Calculated properties

Calculations on hexagonal-diamond germanium (space group P6₃/mmc) with r2SCAN meta-GGA (remark: doubtful: the gap is so narrow that the bands may be crossed or inverted) yield a theoretical band gap E_g of 0.09 eV.
Calculations on BaSrAg2As2 (space group P-3m1) (on the lattice of BaSrAg2P2) with HSE06 hybrid DFT yield a theoretical band gap E_g of 0.51 eV.
With DFT (PBEsol), we obtain for fergusonite yttrium orthotantalate (space group C2/c) (+1% axial strain in the [100] direction) a theoretical band gap E_g of 4.07 eV. In the lab, unstrained YTaO4 (C2/c) shows a band gap of 5.0 eV (transmittance).
With HSE06 hybrid DFT, we obtain for AuNiMg₂ (space group Fm-3m) a theoretical band gap E_g of 0.00 eV.
With HSE06 hybrid DFT, we obtain for anti-ThCr2Si2-type BiGd₂O₂ (uniaxially strained by +1% along [001], zero transverse strain) a theoretical band gap E_g of 0.00 eV.
With PBE0@PBE, we obtain for KLaSe2 (space group R-3m) (on the lattice of RbLaSe2) a theoretical band gap E_g of 3.80 eV.
With HSE06 hybrid DFT, we obtain for ScS2 (space group C2/m) a theoretical band gap E_g of 2.39 eV.
With HSE06 hybrid DFT, we obtain for CuZnCaGe₂ (space group I-4m2) a theoretical band gap E_g of 0.00 eV.
With HSE06 hybrid DFT, we obtain for KHO (space group Cmc2₁) a theoretical band gap E_g of 5.60 eV.
Calculations on In₂HgTe₂Se₂ (space group P2) with DFT (PBEsol) yield a theoretical band gap E_g of 0.42 eV.
Calculations on NbTiC₂ (space group R3m) with HSE06 hybrid DFT yield a theoretical band gap E_g of 0.00 eV.
Calculations on YAlO3 (space group P3m1) (-3% biaxial strain in the (0001) plane) with HSE06 hybrid DFT yield a theoretical band gap E_g of 4.69 eV.
With r2SCAN meta-GGA, we obtain for 2H-zinc(II) selenide a theoretical band gap E_g of 1.92 eV. As measured, it has a band gap of 2.79 eV (hexagonal).
Calculations on AcZn2PAsN3 (space group Cm) with HISS+SOC yield a theoretical band gap E_g of 2.28 eV.
Calculations on aluminium arsenate (space group I4₁/amd) with HSE06 hybrid DFT yield a theoretical band gap E_g of 4.95 eV.
Calculations on AlCsSe₃ (space group Cc) (+1.6% isotropic strain within the (001) plane) with B3LYP yield a theoretical band gap E_g of 3.12 eV.
With r2SCAN meta-GGA, we obtain for Al₂GaAs₃ (space group Imm2) (1 GPa) a theoretical band gap E_g of 1.77 eV.
Calculations on BaSrPdGa (space group R3m) (at 6 GPa) with HSE06 hybrid DFT yield a theoretical band gap E_g of 0.00 eV.
With PBEsol+DMFT, we obtain for PdK₂O₂ (space group Immm) a theoretical band gap E_g of 2.07 eV.
With ωB97X, we obtain for Al₂SrTe₄ (space group I422) (-2.25% biaxial strain in (001), no Poisson relaxation) a theoretical band gap E_g of 6.31 eV.
With RS-DDH, we obtain for SnSiO4 (space group Cmmm) a theoretical band gap E_g of 4.81 eV.
Calculations on GaAlB2As3P (space group Pm) with HSE06 hybrid DFT yield a theoretical band gap E_g of 1.14 eV.
With HSE06 hybrid DFT, we obtain for yttrium oxide bromide (space group P4/nmm) a theoretical band gap E_g of 5.68 eV.
With HISS, we obtain for Ca6S5Se (space group C2/m) a theoretical band gap E_g of 3.80 eV.
Calculations on B₅N₃P₂ (space group Cm) with r2SCAN meta-GGA yield a theoretical band gap E_g of 0.00 eV.
Calculations on tetragonal Heusler SnRh₂Fe with rev-vdW-DF2 (remark: not the ground state) yield a theoretical band gap E_g of 0.00 eV.
Calculations on AuPdRb₂F₆ (space group Fm-3m) with DFT-LDA yield a theoretical band gap E_g of 0.00 eV.
Calculations on Ru₂CaSrSiGe (space group P4mm) with HSEsol yield a theoretical band gap E_g of 0.00 eV.
With r2SCAN-L, we obtain for Sc6Sn2C (space group P-3m1) a theoretical band gap E_g of 0.00 eV.
With rSCAN, we obtain for Zn₆S₃Se₂Te (space group P3m1) (-0.75% isotropic strain within the (0001) plane) a theoretical band gap E_g of 0.68 eV.
Calculations on ZnCdSSe (space group Pmm2) with HSE06 hybrid DFT yield a theoretical band gap E_g of 2.02 eV. Experiment gives Cd0.5Zn0.5S0.5Se0.5 (wurtzite, P63mc) a band gap of 2.43 eV (film, 300 K, optical transmission).
With DFT (PBEsol), we obtain for Zr5Ta (space group P-62m) (on the lattice of Ti5Ta) a theoretical band gap E_g of 0.00 eV.